DFT results

AgGa₂S₃Br [Cm, #8] by PBEsol → mean atomic volume 23.1 A^3/atom
V₃Cr₃Sn₂ [R32, #155], 1/1 superlattice by HSE06 → mean atomic volume 13.9 A^3/atom
Na₂Sr₂ZnHgBi₂ [P4̄m2, #115], 1/1 superlattice by PBEsol → mean atomic volume 29.0 A^3/atom
MoCo₃Pt₄ [I4/mmm, #139] by PBEsol → mean atomic volume 13.4 A^3/atom
Ta2Ti2WRu3 [P4mm], 2 + 2 superlattice by OFR2 → mean atomic volume 15.3 A^3/atom
Pt₄Ag₂InGa [P4/mmm, #123], 2/2 superlattice by r²SCAN → mean atomic volume 16.1 A^3/atom
LaCuZn₂Si [Imm2, #44] by PBEsol → mean atomic volume 17.7 A^3/atom
CdHgZn₄Se₂Te₄ [C222, #21], 1/1 superlattice by r²SCAN → mean atomic volume 25.9 A^3/atom
LaCuO3 [R-3c] by SevenNet-l3i5 (machine-learned potential) → mean atomic volume 11.8 A^3/atom; vs experiment: volume = 11.54 Å³/atom (diffraction)
VCrB₂ [Amm2, #38], 3/3 superlattice by PET-OMat-S (machine-learned potential) → mean atomic volume 8.7 A^3/atom
CeCoGeH [P4/nmm, #129] by PBEsol → mean atomic volume 14.1 A^3/atom; vs experiment: volume = 15.78 Å³/atom (diffraction)
MnCu₂Ag₂ZnAl₂ [P4/mmm, #123], 2/2 superlattice by PET-OMat-S (machine-learned potential) → mean atomic volume 14.7 A^3/atom